* Mg2Zn3O5 in C2/m, no. 12: PBE min. Zn–1NN distance 2.139 Å, distance from Zn to its farthest first-shell neighbor 2.203 Å
* TlSrWNbO6 in F-43m, no. 216, lattice parameters set to KSrWNbO6 values: TPSS electronic density of states near the Fermi level (within about 0.2 eV) 0.240 states/eV per atom
* Sn2Ge3Se2Te3 in Cm, no. 8, biaxial ε∥ = -1.5%, (001) plane: PBEsol unit-cell edge length a 21.64 Å, cell parameter along the b axis 4.116 Å, cell parameter along the c axis 6.014 Å, volumetric mass density 6.350 g/cm³, average nearest-neighbor distance 2.764 Å, min. Sn–1NN distance 2.833 Å
* 3C-SiC in F-43m: HSE06@PBE calculated electronic band gap 2.3 eV [experiment: band gap = 2.2 eV (β (cubic, diamond-type))]
* CoNi2Si6 in Immm: vdW-DF-cx electronic density of states near the Fermi level (within about 0.2 eV) 0.147 states/eV per atom
* MgMnSSe in Pmm2: PBE (remark: not the ground state) volumetric mass density 3.247 g/cm³, average nearest-neighbor distance 2.476 Å, unit-cell edge length a 4.105 Å, cell parameter along the b axis 4.120 Å, cell parameter along the c axis 5.754 Å, average nearest-neighbor distance at the 4-coordinate Mn site 2.492 Å
* hexagonal gallium(III) phosphide: TASK electron effective mass 0.20 m_e [experiment: GaP (F-43m): electron mass = 0.25 m_e (n-type, cyclotron mass, B along [100], pulsed-field cyclotron resonance)]
* Ca2RuH6 in Fm-3m: PBE bulk modulus K 57 GPa
* PbSnSTe in R3m, no. 160, biaxial ε∥ = +1.2%, (0001) plane: PBEsol unit-cell edge length a 4.362 Å, cell parameter along the c axis 20.76 Å, volumetric mass density 7.072 g/cm³, average nearest-neighbor distance 2.988 Å, min. Pb–1NN distance 2.986 Å, distance from Pb to its farthest first-shell neighbor 3.203 Å
* Na2HCl in R-3m, no. 166, biaxial ε∥ = +2%, (0001) plane: PBE+D2 E_strain 2.206 meV atom⁻¹, ⟨σ∥⟩ (tension positive) 0.968 GPa
* zinc-blende AlAs in F-43m, +4.5% uniaxial strain along [001]: PBE (remark: without LO-TO splitting) highest optical phonon frequency at Γ 340 cm⁻¹ [experiment: unstrained AlAs (zinc blende, F-43m): highest zone-centre phonon = 363 cm⁻¹ (Raman)]
* SrAl2PbO6 in P4/mmm: PBE calculated electronic band gap 0.0 eV
* MnCr2O4 (manganese(II) chromite) in F-43m, no. 216, biaxial ε∥ = +2%, (001) plane: PBEsol largest on-site spin moment 3.830 μB, E_strain 5.691 meV atom⁻¹, ⟨σ∥⟩ (tension positive) 4.343 GPa
* GeSSe in C2/m, no. 12: LDA polycrystalline shear modulus in the Voigt-Reuss-Hill approximation 21.74 GPa, polycrystalline Young's modulus (Hill) 55.36 GPa, Poisson's ratio (Voigt–Reuss–Hill average) 0.273
* cubic Laves phase NaPt2: PBE volumetric mass density 12.62 g/cm³, average nearest-neighbor distance 2.833 Å, unit-cell edge length a 7.576 Å, average nearest-neighbor distance at the 6-coordinate Pt site 2.679 Å [experiment: a = 7.482 Å (diffraction)]
* LaZrNO2 in Pmma: r2SCAN ΔHf -2.9 eV per atom
* Hf2TiMoSi4 in Pm, +2% biaxial strain in the (001) plane: revPBE electronic density of states near the Fermi level (within about 0.2 eV) 0.593 states/eV per atom
* AlB5N6 in Amm2, no. 38, under 1 GPa: GFN1-xTB (tight binding) (remark: doubtful) electron effective mass 1.26 m_e
* HfZrN in Pm, -0.75% biaxial strain in the (001) plane: r2SCAN calculated electronic band gap 0.0 eV
* Ag2In in Pmm2, no. 25: PBE unit-cell edge length a 3.129 Å, cell parameter along the b axis 4.810 Å, cell parameter along the c axis 16.11 Å, volumetric mass density 9.054 g/cm³, average nearest-neighbor distance 2.953 Å, min. In–1NN distance 2.928 Å
* SnSi4C3Ge2 in P3m1: PET-MAD-S 1.6 (machine-learned potential) (remark: without LO-TO splitting) highest optical phonon frequency at Γ 829 cm⁻¹
* HfGeO4 (hafnium germanate) in P2/c, no. 13: LDA electron effective mass 0.57 m_e
* orthorhombic dicobalt phosphide: PBEsol unit-cell edge length a 5.411 Å, cell parameter along the b axis 3.469 Å, cell parameter along the c axis 6.532 Å, volumetric mass density 8.064 g/cm³, average nearest-neighbor distance 2.164 Å [experiment: a = 5.646, b = 3.513, c = 6.608 Å (diffraction, on the paper's own axes), density = 7.55 g/cm³ (theoretical density)]
* RuCoNiGe6 in C2/m, no. 12: PBEsol calculated electronic band gap 0.0 eV